Calculated properties

PBE gives a neutral manganese vacancy (4-fold site) in CuCoMn2Sb2 in R3m, no. 160 (24 atoms per supercell) a DOS near EF (about ±0.4 eV) of 0.435 states/eV per atom, a spin polarisation in the vicinity of the Fermi level of 48.81 %, a net spin magnetization integrated over the cell of 25.35 μ_B and a largest on-site spin moment of 3.570 μ_B.
HSE06@PBE predicts that a (111) film of Rb2S (about 9 Å thick, with Cs for the outermost Rb) has a computed smallest direct gap of 2.625 eV.
SCAN gives MoNb2CN2 in P-6m2, no. 187 a DOS near EF (about ±0.4 eV) of 0.280 states/eV per atom.
PET-OMAD-S (machine-learned potential) gives a neutral silicon-on-germanium antisite (site 2 of 5) in SnSi4Ge5 in Imm2, no. 44 (pure-element reservoirs, 30-atom supercell) a defect formation energy of 0.0 eV.
PBE gives a neutral indium vacancy (site 1 of 3) in AlIn3N4 in R3m, no. 160 (pure-element reservoirs, 32-atom supercell) (remark: doubtful) a defect formation energy of 6.0 eV.
PBE predicts that P substituting for B in YRu3B2 in P6/mmm (25% P) has a DOS near EF (about ±0.4 eV) of 0.550 states/eV per atom.
PBE+D3(BJ) gives Ga substituting for Si in Ge3Si3N8 in P-6 (1 in 6) (remark: doubtful: the moment doesn't fit the electron count, so bands are partly filled on this k-mesh) a net spin magnetization integrated over the cell of 0.778 μ_B and a largest on-site spin moment of 0.061 μ_B.
PBE predicts that the (010) surface of ScYN2 in C2/m, no. 12 (8.3-Å-thick slab) has a surface energy σ of 2.3 J/m^2.
HSE06@PBE predicts that the (0001) surface of hexagonal diamond Si in P63/mmc (6.3 Å film, hydrogen-capped) has a computed band-gap energy of 1.9 eV. When bulk Si (4-layer polytype, P63/mmc) is measured, the band gap is 1.2 eV (optical transmission).
r2SCAN+SOC gives a neutral Hf-on-Nb antisite (site 2 of 2) in Hf3ZrNb4N8 in P-6m2 (32-atom cell, from the pure elements) (remark: doubtful: it includes the strain energy of another functional's geometry) a defect formation energy of -1.1 eV.
PBE gives a neutral nickel vacancy in Al4Ni in R-3m, no. 166 (35 atoms per supercell) an average outward breathing displacement of the defect's nearest neighbours of -0.094 Å and a max. displacement of host atoms of 0.101 Å.
LDA predicts that boron thiophosphate (BPS4) in I222, no. 23 (at a (001) biaxial strain of +2.4%) has a computed max. energy gap near EF of 1.579 eV and a computed ε(lowest unoccupied) − ε(highest occupied) of 1.579 eV. As measured, unstrained BPS4 (alloy, Ibam) has a band gap of 3.3 eV (UV-vis-NIR spectroscopy).
PBE predicts that the (11-20) surface of AlGaPSb in R3m, no. 160 (4.1-Å-thick slab) has an E_vac − E_VBM of 5.4 eV.
vdW-DF-cx gives the (11-20) surface of Ti2SeS in P-6m2, no. 187 (9.8-Å-thick slab) a work function φ of 3.6 eV.
PBE predicts that TeSeO6 in P21/c has a mean atomic volume of 11 Å3/atom.
LDA gives neutral interstitial nickel in Ni2PtIrSi4 in Pm, no. 6 (32 atoms per supercell) a DOS near EF (about ±0.4 eV) of 0.263 states/eV per atom.